Calculated properties

With DFT-LDA, we obtain for Cs2KNaSe2 (P4mm) (remark: doubtful: it includes the strain energy of another functional's geometry) an enthalpy of formation of -0.90 eV/atom.
With r2SCAN-L, we obtain for Cd2SnPbGe2P2As2 (P1) (+1.6% biaxial strain in the (100) plane, other dimensions held) a density of states within about 0.2 eV of the Fermi energy of 0.080 states/eV per atom.
Calculations on C2Ga2Mo3Ti (P3m1) with SevenNet-l3i5 (machine-learned potential) yield an enthalpy of formation of -0.37 eV/atom.
With PET-OMAD-S (machine-learned potential), we obtain for Be3ZnS2Se2 (R3m) (-4.5% biaxial strain in the (0001) plane) a strain energy per atom of 38.82 meV per atom and an average in-plane stress (tensile positive) of -8.685 GPa.
With GGA-PBEsol, we obtain for MoNbTa2 (Fm-3m) (lattice fixed to that of NbW2Mo) an EPC constant λ of 0.592 and a conduction-electron mean free path at room temperature of 6.804 nm.
With PET-OMat-S (machine-learned potential), we obtain for C5VW4 (P-6m2) a cell volume per atom of 10.3 Å³ per atom.
With r²SCAN, we obtain for CuIn5Zr (P4/mmm) a density of states within about 0.2 eV of the Fermi energy of 0.429 states/eV per atom.
Calculations on HgSc2Se2Te2 (C2) with GW (G0W0@HSE06) yield a calculated bandgap of 2.30 eV.
With DFT-LDA, we obtain for AlCo2Ge2 (P-3m1) a cell volume per atom of 13.0 Å³ per atom.
With DD-r2SCANH, we obtain for half-Heusler IrNbSn (biaxial ε_∥ = -1.6%, (001) plane) a calculated bandgap of 1.01 eV.
With rVV10, we obtain for Cl3OW (Cmcm) an enthalpy of formation of -1.31 eV/atom. As measured, Cl3OW (phase not stated) has a formation enthalpy of -694.1 kJ/mol, or -1.439 eV/atom (single crystal).
With HSE, we obtain for CsKSe (P4/nmm) a calculated direct band gap of 2.894 eV.
Calculations on RuNi2Cu (P-6m2) (-0.75% uniaxial strain along [1-100]) with MACE-MPA-0 (machine-learned potential) yield a strain energy per atom of 0.476 meV per atom and a stress along the uniaxial loading direction (positive for tension) of -1.687 GPa.
Calculations on α-O2Te ((110)-plane biaxial strain: -3%, cell clamped out of plane) with HSE yield a calculated direct band gap of 4.135 eV. Experiment gives unstrained O2Te (alpha-O2Te (paratellurite), P41212) a smallest direct gap of 3.79 eV (powder, diffuse reflectance spectroscopy).
Calculations on CdSSeZn (Cm) (biaxial ε_∥ = +1%, (001) plane) with GGA-PBEsol (remark: without LO-TO splitting) yield an ω_max(Γ) of 297 cm-1.
Calculations on BaMgPd2Zn2 (P-3m1) (biaxial ε_∥ = -0.5%, (11-20) plane) with WC yield a density of states within about 0.2 eV of the Fermi energy of 0.411 states/eV per atom, a strain energy per atom of 0.292 meV per atom and an average in-plane stress (tensile positive) of -0.486 GPa.
Calculations on In2Mg6Pd (P-62m) with vdW-DF-cx yield a density of states within about 0.2 eV of the Fermi energy of 0.345 states/eV per atom.
Calculations on SSn (Cmc2_1) (biaxial ε_∥ = -3%, (001) plane) with DFT-LDA yield a calculated direct band gap of 1.127 eV. Experimentally, unstrained SSn (orthorhombic, Pnma) has a smallest direct gap of 1.3 eV (bulk).
With PET-OMAD-S (machine-learned potential), we obtain for Al4AsPSb2 (Amm2) an enthalpy of formation of -0.26 eV/atom.
Calculations on Ga3IrLa (I4mm) with N12 yield an enthalpy of formation of -0.74 eV/atom.
With GGA-PBEsol, we obtain for Ag3AlB8 (P6/mmm) a calculated bandgap of 0.00 eV.
With r2SCAN+D3(BJ), we obtain for CaO2 (Pa-3) a static k value of 9.5.
With PET-OMat-S (machine-learned potential), we obtain for AgAlMo2Ru4 (R-3m) (-1.2% strain applied along the [0001] axis) a lowest zone-center optical phonon frequency (negative if imaginary) of 112.3 cm-1.
Calculations on AlRh2Ta (Fm-3m) with BLYP yield a cell volume per atom of 15.8 Å³ per atom.